Calculated properties

| Compound | Space group | Case | lab value | Method | net magnetic moment μ [μ_B/atom] |
|---|---|---|---|---|---|
| Fe3TeO6 | #146 | ε = +1.5% along [0001], all other strain components zero | - | PBE | 0.42 |
| FeCo2Ni3 | #12 | at a pressure of 20 GPa | - | PBEsol | 1.27 |
| CoPt | #221 | - | CoPt (P4/mmm): net moment 1.2 μB/atom | AM05 | 1.13 |
| TaNb3Ni2C | Fd-3m | - | - | PBE | 0.00 |